tetragonal Ca$_{3}$BN$_{3}$ [P4/mmm, No. 123] by r2SCAN meta-GGA => density 2.817 g/cm³, mean distance to the nearest neighbour 1.898 Å, lattice constant a 3.547 Å, lattice constant c 8.108 Å, mean distance from the Ca site to its first shell of neighbours 2.495 Å; vs experiment: a = 3.549, c = 8.214 Å (diffraction)
monoclinic ScGe$_{2}$SbSe$_{4}$S [Cm, No. 8] by PET-OMat-S (machine-learned potential) => energy of formation -0.6 eV/atom
orthorhombic Cd$_{2}$PtO$_{4}$ [Pbam, No. 55] by MACE-MPA-0 (machine-learned potential) (remark: without LO-TO splitting) => top optical phonon 497 cm-1
trigonal Mg$_{2}$Cd$_{4}$S$_{3}$Se$_{3}$ [P3m1, No. 156], ε$_{biax}$ = -1% in the (0001) plane by r2SCAN meta-GGA => energy relative to the unstrained cell 1.449 meV/atom, mean in-plane stress, positive in tension -0.896 GPa
monoclinic Nb$_{2}$AsP [Pc, No. 7] by HSE06 hybrid DFT => energy of formation -1.0 eV/atom
tetragonal Pt$_{6}$SiGe [I$\bar{4}$2m, No. 121] by HSE06 hybrid DFT => density of states within about 0.2 eV of the Fermi level 0.164 states/eV per atom
tetragonal WRuIr$_{2}$ [P4/mmm, No. 123] by r2SCAN meta-GGA => volume 14 Å³/atom
HfCu2Zn [P4/mmm] by r²SCAN+SOC => energy of formation 0.0 eV/atom